First-principles data

Crystal; Space group; Method; Result; experiment
wurtzite manganese selenide; -; hybrid DFT (HSE06); theoretical least direct gap 3.37 eV; MnSe (P63mc): band gap = 3.5 eV (nanostructure, optical gap)
SiBO3Cl; P-3; hybrid DFT (HSE06); theoretical least direct gap 7.57 eV; -
Ce2SbH3; P-3m1; DFT (r2SCAN); theoretical least direct gap 0.57 eV; -
Mg3BN3; P4/mmm; r2SCANh; "theoretical least direct gap 1.53 eV; density 2.81 g/cm³; energy above competing phases 69 meV/atom"; Mg3BN3 (tetragonal, high-pressure phase): density = 2.75 g/cm³
HgRb2Cl4; I4/mmm; hybrid DFT (HSE06); "theoretical least direct gap 3.86 eV; theoretical band gap with spin-orbit coupling 2.45 eV"; -
emplectite (CuBiS2); -; r2SCAN+D4; theoretical least direct gap 0.90 eV; band gap = 1.65 eV
AgAsSeS; Pc; hybrid DFT (HSE06); theoretical least direct gap 0.88 eV; -
Mn2AgLi3S4; I-4; BEEF-vdW; theoretical least direct gap 2.17 eV; -
CsCdI3; P-1; r2SCAN+rVV10; theoretical least direct gap 1.60 eV; -
cesium niobate; P4mm; hybrid DFT (HSE06); theoretical least direct gap 3.99 eV; -
Be3SiB2; I-42d; DFT (PBE); theoretical least direct gap 0.06 eV; -
Au3Ba2Ra4As3; I4/mmm; hybrid DFT (HSE06); theoretical least direct gap 1.20 eV; -